Computed values

Compound & Space group & Case & Method & Calculated direct band gap [eV] & observed \\
\hline
antifluorite rubidium selenide & - & - & WC & 2.135 & - \\
WSTe & R3m & +0.75% shear strain between [0001] and [1-100] & LDA & 1.665 & - \\
TiSiO4 & Cmmm & - & vdW-DF-cx & 1.057 & - \\
ZnGaS2Cl & P2/m & - & LDA & 1.048 & - \\
ordered Zr0.5Ti0.5O2 & P-3m1 & - & PBE+D3(BJ) & 2.390 & Zr0.5Ti0.5O2 (alloy, Pbcn): band gap 3.65 eV (diffuse reflectance at room temperature) \\
B6N5Sb & R32 & - & rev-vdW-DF2 & 1.085 & - \\
LaLuO3 (lanthanum lutetium oxide) & P2_1/m & - & RPBE & 4.177 & LaLuO3 (Pnma): optical gap 5.6 eV (at an unstated temperature, on a single crystal) \\
ordered GeTe0.5Se0.5 & - & two-dimensional crystal, -1% uniaxial strain along a shortest lattice vector & GGA-PBE & 0.886 & - \\
PbZnS2 & P3m1 & - & HSE & 2.236 & - \\
NaAuF4 (sodium tetrafluoroaurate) & I4/mcm & +2% biaxial strain in the (110) plane, other dimensions held & PBE0@PBE & 4.932 & - \\
Ba2YNbO6 & Fm-3m & on the lattice of Ba2ScNbO6 & r2SCAN0 & 5.706 & unstrained Ba2YNbO6 (Fm-3m): band gap 3.8 eV (powder, diffuse reflectance) \\
ordered GaSe0.5S0.5 & P-6m2 & - & GW (G₀W₀@PBEsol) & 1.953 & - \\